Task: estimate the PET-OMat-S (machine-learned potential) result for Ta4Pd (I4/m, tetragonal) (at 2.5 GPa).
Answer: atomic volume 17.5 Å³/atom

Task: estimate the PET-OMAD-S+D3(BJ) (machine-learned potential) result for 4H-gallium selenide (+1.2% uniaxial strain along [1-100]).
Answer: atomic volume 23.0 Å³/atom
In experiments on unstrained GaSe (P63mc), the volume is 24.41 Å³/atom (diffraction).